K2WS4 [Pnma] / r2SCAN+rVV10 / V/N 27.6 A^3/atom
orthorhombic Sr2Pr5Pt7 [Pnma, orthorhombic] / r2SCAN+rVV10 / V/N 24.7 A^3/atom
orthorhombic Na2CdCl4 [Pbam, orthorhombic] / r2SCAN+rVV10 / V/N 23.0 A^3/atom
trigonal Sr19V12O49 [P3, trigonal] / DFT (r2SCAN) / V/N 16.4 A^3/atom
monoclinic ordered TlI1.5Br0.5 [P2_1/m, monoclinic] / r2SCAN+rVV10 / V/N 37.8 A^3/atom
tetragonal YNi2Si2 [I4/mmm, tetragonal] / DFT (r2SCAN) / V/N 14.8 A^3/atom [experiment: volume = 14.97 Å³/atom (diffraction)]
orthorhombic Ba2InGaO5 [Imma, orthorhombic] / DFT (r2SCAN) / V/N 15.7 A^3/atom
rhombohedral CuSb3 [R-3m, rhombohedral] / r2SCAN+rVV10 / V/N 23.7 A^3/atom
ScPtAs [F-43m] / DFT (r2SCAN) / V/N 18.9 A^3/atom
trigonal Rb2Mg4P3 [P-3m1, trigonal] / DFT (r2SCAN) / V/N 29.6 A^3/atom
tetragonal KPb2Br5 [I4/mcm, tetragonal] / r2SCAN+rVV10 / V/N 30.8 A^3/atom
monoclinic La3Ge2Br3 [C2/m, monoclinic] / DFT (r2SCAN) / V/N 30.3 A^3/atom
PtGa [Pnma] / DFT (PBEsol) / V/N 16.2 A^3/atom
Li3FeN2 [Ibam] / DFT (r2SCAN) / V/N 9.2 A^3/atom
triclinic potassium orthostannate [P-1, triclinic] / r2SCAN+rVV10 / V/N 19.6 A^3/atom [experiment: volume = 19.83 Å³/atom (diffraction)]
cubic LiMg2Sn [Fm-3m, cubic] / DFT (r2SCAN) / V/N 21.4 A^3/atom
tetragonal Be2SnS4 [I-4, tetragonal] / DFT (r2SCAN) / V/N 19.1 A^3/atom
tetragonal lithium aluminum iodide [I-4, tetragonal] / r2SCAN+rVV10 / V/N 38.3 A^3/atom
cubic double perovskite strontium aluminum tantalate / r2SCAN+rVV10 / V/N 11.7 A^3/atom
tetragonal Lu2IrPd [I4/mmm, tetragonal] / DFT (r2SCAN) / V/N 19.1 A^3/atom
rhombohedral scandium sesquiselenide [R3m, rhombohedral] / DFT (r2SCAN) / V/N 24.2 A^3/atom
hexagonal CdHTeF [P6_3, hexagonal] / DFT (r2SCAN) / V/N 24.1 A^3/atom
NaLi2PH2 [Pmc21] / r2SCAN+rVV10 / V/N 12.9 A^3/atom
monoclinic RbSrLaTi3O9 [Cm, monoclinic] / DFT (r2SCAN) / V/N 12.2 A^3/atom